formula; space group; case; method; theoretical VBM–CBM gap [eV]; measured
cubic SrFeO3; Pm-3m; on the lattice of BaFeO3; GGA-PBEsol; 0.00; SrFeO3 (Pm-3m): band gap = 0.0 eV (film, ellipsometry)
monoclinic hafnium niobium silicide (HfNb3Si4); Pm; +2.4% [100] uniaxial strain, lateral dimensions fixed; GGA-PBE; 0.00; -